Computed values

HSE06 hybrid DFT predicts that a (11-20) slab of SrLaCu2As2 in P-3m1 (thickness t = 4.2 Å) has a calculated bandgap of 0.00 eV. HSE12+SOC gives the (100) surface of NbAsO5 in P4/n (13.2 Å film) a calculated bandgap of 4.65 eV. HSE06 hybrid DFT gives KIrSe2 in R-3m a calculated bandgap of 1.95 eV. PBEsol+D3(BJ) predicts that Rb2HOCl in P21/m has a calculated bandgap of 3.46 eV. r²SCAN+rVV10 predicts that a (001) slab of tolovkite (IrSbS) (thickness t = 12.1 Å) has a calculated bandgap of 0.57 eV. HISS gives a (100) slab of InAl4P5 in I-4 (thickness t = 13.1 Å) a calculated bandgap of 1.51 eV. vdW-DF predicts that W3S5Te in Cm has a calculated bandgap of 1.02 eV. HISS predicts that boron monoselenide (BSe) in R3m has a calculated bandgap of 3.22 eV. HSE12s predicts that a (110) slab of MnSn4Te5 in I4 (thickness t = 6.9 Å) (remark: not the ground state) has a calculated bandgap of 1.17 eV. HISS predicts that UAsS in P4/nmm has a calculated bandgap of 0.00 eV. Experimentally, it has a band gap of 0 eV (a metal, no gap). HSE06 hybrid DFT predicts that a (100) slab of SrIr2Si2 in P4/nmm (thickness t = 8.3 Å) has a calculated bandgap of 0.00 eV. HSE06 hybrid DFT predicts that the (100) surface of NaLaTiO4 in P4/nmm (5.6 Å film) has a calculated bandgap of 3.92 eV. GAM predicts that a (11-20) slab of KLuO2 in R-3m (thickness t = 8.4 Å) has a calculated bandgap of 1.93 eV. HSE06 hybrid DFT predicts that a (11-20) slab of MgTi3O6 in R-3 (thickness t = 5.2 Å) has a calculated bandgap of 1.61 eV. HSE06 hybrid DFT predicts that a (11-20) slab of ZrNb3N4 in P-6m2 (thickness t = 4.5 Å) has a calculated bandgap of 0.00 eV. HSE06 hybrid DFT predicts that a (111) slab of AuCu3-type UIr3 (thickness t = 9.2 Å) has a calculated bandgap of 0.00 eV. Experiment gives bulk UIr3 (AuCu3 type, Pm-3m) a band gap of 0 eV (a metal, no gap).